First-principles data

compound, symmetry, system, observed, theory, remark, result
monoclinic LaB3O6, "C2/c, monoclinic", -, -, r2SCAN+rVV10, -, magnetization M 0.00 Bohr magnetons per atom
orthorhombic BaGeN2, "Cmce, orthorhombic", -, -, DD-r2SCANH with spin-orbit coupling, -, calculated VBM–CBM gap 3.98 eV
Y-123 (Ba2YCu3O7), -, -, -, r²SCAN, -, magnetization M 0.00 Bohr magnetons per atom
tetragonal CaPdH, "P4/mmm, tetragonal", -, -, r2SCAN with the coupling to phonons, -, r2SCAN Sommerfeld coefficient 2.84 mJ/(mol K²)
tetragonal ThCuAsO, "P4/nmm, tetragonal", -, -, r²SCAN, -, mean atomic volume 16.6 Å³ per atom
trigonal SnGeSi2H2, "P3m1, trigonal", -, -, r2SCAN+rVV10, -, mean atomic volume 18.6 Å³ per atom
rhombohedral Ag7CuI5Br3, "R3m, rhombohedral", -, -, r2SCAN+rVV10, -, E_form -0.28 eV atom⁻¹
monoclinic Rb2Cr3Se4, "Cm, monoclinic", -, -, r²SCAN, the magnetic order is undecided, magnetization M 0.00 Bohr magnetons per atom
Na3CoH6, R-3, -, -, r²SCAN, -, calculated density 2.28 g/cm³; energy relative to competing phases 20 meV/atom; E_coh 2.49 eV atom⁻¹
SbS2, C2/m, -, -, r2SCAN+rVV10, -, lowest Γ-point optical vibrational wavenumber 45 cm⁻¹; highest Γ-point phonon frequency including LO–TO splitting 479 cm⁻¹; average frequency of the IR-active modes 46 cm⁻¹
rhombohedral ScTiN2, "R-3m, rhombohedral", "wavelength: 555, thickness: 200", -, "PBEsol, from the optical spectrum", -, Drude plasma energy ħω_p 5.86 eV
tetragonal YScRh5P2, "P4/mmm, tetragonal", -, -, r²SCAN, -, magnetization M 0.00 Bohr magnetons per atom
ZnTe, -, -, -, "at 0 K, r2SCAN+rVV10", -, maximum clamped Pockels coefficient r^S 4.15 pm/V; maximum n³r (clamped) 90.9 pm/V; clamped (n³r/ε)_max with ε along the field 8.81 pm/V
orthorhombic Cd3Te3O8Cl2, "P21212, orthorhombic", -, -, r2SCAN+D4, -, mean atomic volume 16.2 Å³ per atom
monoclinic SbAsO4, "P21/m, monoclinic", -, -, r2SCAN+D4, -, calculated density 4.88 g/cm³; energy relative to competing phases 26 meV/atom
hexagonal CoAs, "P63/mmc, hexagonal", -, CoAs (Cmcm): volume = 13.43 Å³/atom (diffraction), r2SCAN+rVV10, -, mean atomic volume 13.3 Å³ per atom